Computed values

r2SCAN+rVV10 run on La4CTe4 in #215 finished: atomic volume = 31.9 Å³/atom
r2SCAN+rVV10 run on NiGe3P4 in P-43m finished: atomic volume = 18.7 Å³/atom
r2SCAN run on MgZnNF in #187 finished: atomic volume = 11.9 Å³/atom
r2SCAN run on AlReO4 in #13 finished: atomic volume = 9.5 Å³/atom
r2SCAN+rVV10 run on KNaTe in #62 finished: atomic volume = 33.2 Å³/atom [experiment: volume 33.78 Å³/atom (diffraction)]
r2SCAN run on FeNb3N3 in #51 finished: atomic volume = 11.6 Å³/atom
HSE06 run on bismuth niobate in #13 finished: atomic volume = 13.2 Å³/atom [experiment: BiNbO4 (P-1): volume 13.55 Å³/atom (diffraction)]
r2SCAN run on potassium hydrosulfide in #160 finished: atomic volume = 23.1 Å³/atom
r2SCAN+rVV10 run on Na4ZnPCl3 in #194 finished: atomic volume = 21.1 Å³/atom
r2SCAN run on SrCaCu4Si4 in #123 finished: atomic volume = 16.7 Å³/atom
r2SCAN run on MoRe2B4C in #156 finished: atomic volume = 9.4 Å³/atom
r2SCAN run on In2Te2Se in #9 finished: atomic volume = 35.3 Å³/atom